When MgTe (F$\bar{4}$3m, No. 216) (at 3 GPa) is calculated with DFT-PBEsol, the volume is 31.1 Å³/atom. In experiments on MgTe (P63mc) at ambient pressure, the volume is 32.42 Å³/atom (diffraction). We ran DFT-r2SCAN on Al4InGaP4As2 (Cm) (+1.5% uniaxial strain along [001]) and found that its hole mass (harmonic mean over directions) is 0.281 m_e, its energy relative to the unstrained cell is 1.864 meV/atom and its uniaxial stress, positive in tension is 1.833 GPa. We ran CHGNet 0.3.0 (machine-learned potential) on CrBi$_4$Te$_7$ (C2/m, No. 12) (+1.6% biaxial strain in the (010) plane) and found that its volume is 33.4 Å³/atom. We ran DFT-PBEsol on Zr$_3$AlC (Pm$\bar{3}$m, No. 221) (remark: without LO-TO splitting) and found that its highest zone-center phonon is 609 cm-1. We ran DFT (LDA) on VMnCoNi (Pmmm, No. 47) and found that its magnetic moment is 0.27 μB/atom. When α-Ta2C (P-3m1) is calculated with DFT-HSE06, the elastic Debye temperature is 436.6 K. We ran HSE03 on Mn2FeCo (Imm2) and found that its magnetic moment is 2.88 μB/atom. When Ga$_7$Ge$_5$ (Cm, No. 8) is calculated with r2SCAN+rVV10 (remark: doubtful: it includes the strain energy of another functional's geometry), the formation energy is 0.19 eV/atom.